Computed values

Rb2IClF6 [P1, no. 1] was studied in r2SCAN, where its number of 2p electrons per fluorine atom in filled states equals 5.5 and its occupied F 2p band centre relative to the VBM equals -3.71 eV.
Within r²SCAN+rVV10, C6H9N2O5P [Cc, no. 9] is found to have an EFG Vzz (P) of -3.07 ×10²¹ V/m² and a quadrupole asymmetry parameter for phosphorus of 0.86.
La8RhZn2 [C2/m, no. 12] was studied in r2SCAN, where its imaginary dielectric function ε2 (interband only) at 3 eV equals 11 and its imaginary dielectric function ε2 (interband only) at 5 eV equals 4.9.
Within r2SCAN, CoPd2Al8 [C2/m, no. 12] is found to have a spectral position of the reflectivity minimum of 520 nm and a reflectivity at the dip of 51 %.
Within r2SCAN, auerbakhite (Tl2MnAs2S5) is found to have a bulk elastic modulus of 20 GPa.
Within r²SCAN+rVV10 shifted to the HSE06 gap, Bi3ScSe6 [P21/m, no. 11] is found to have a principal refractive index at 589 nm (axis inclined 27° to c) of 4.63, a refractive index nb at 589 nm of 4.70 and a refractive index for 589 nm light polarised at an angle of 11° to the a-axis of 5.28.
PrIr4B4 [P42/n, no. 86] was studied in r2SCAN, where its imaginary dielectric function ε2 (interband only) at 3 eV equals 14 and its imaginary dielectric function ε2 (interband only) at 5 eV equals 10.
Rb6IrF12 [R-3, no. 148] was studied in r2SCAN, where its magnitude of the spin contribution to the iridium magnetic moment in the presence of SOC equals 0.82 Bohr magnetons, its magnitude of the spin contribution to the fluorine magnetic moment in the presence of SOC equals 0.12 Bohr magnetons and its net spin magnetisation including spin-orbit coupling equals 2.75 μB per formula unit.
Within r2SCAN, Rh2CuZn3 [Cmmm, no. 65] is found to have an average Bader volume of Rh of 16.5 Å^3, an average Bader volume of Cu of 12.4 Å^3 and an average Bader volume of Zn of 11.0 Å^3.
BaSrScO4 [I4mm, no. 107] was studied in r2SCAN, where its ΔEf equals -3.00 eV per atom.
Within r²SCAN+U, MgCoF6 [P-31c, no. 163] is found to have an abs(CQ) for Co of 143 MHz, a Co NQR frequency ν_NQR (highest line) of 30.6 MHz, an EFG Vzz (F) of 19.3 ×10²¹ V/m² and a quadrupole asymmetry parameter for fluorine of 0.06.
Sc3NiSi3 [Pnma, no. 62] was studied in r2SCAN, where its product of resistivity and electron mean free path along the least favourable axis equals 37.5 ×10⁻¹⁶ Ω m² and its transport spin polarisation equals 5 %.
Within r2SCAN, KNaTeF6 [P312, no. 149] is found to have a shortest Te–F bond length of 2.08 Å, a shortest Na–F bond length of 2.30 Å and a shortest K–F bond length of 2.68 Å.
Within r2SCAN, Mn2Hg5 [P4/mbm, no. 127] is found to have a cell volume per atom of 20.9 Å³/atom. As measured, it has a volume of 20.39 Å³/atom (diffraction).
CdTe [I4/m] was studied in r²SCAN+rVV10, where its average Bader volume of Cd equals 25.4 Å^3 and its average Bader volume of Te equals 46.6 Å^3.
Within r²SCAN+rVV10, BaSn3S4 [Cmcm, no. 63] is found to have a density of states effective mass for electrons of 0.35 m_e, an effective conduction band density of states (300 K) of 5.2e+18 cm^-3, an E_CB2 − E_CB1 of 0.20 eV, an effective mass of a hole (m*h) of 0.23 m_e, a DOS effective mass m*_DOS (holes) of 0.26 m_e and an effective density of states in the valence band at 300 K of 3.3e+18 cm^-3.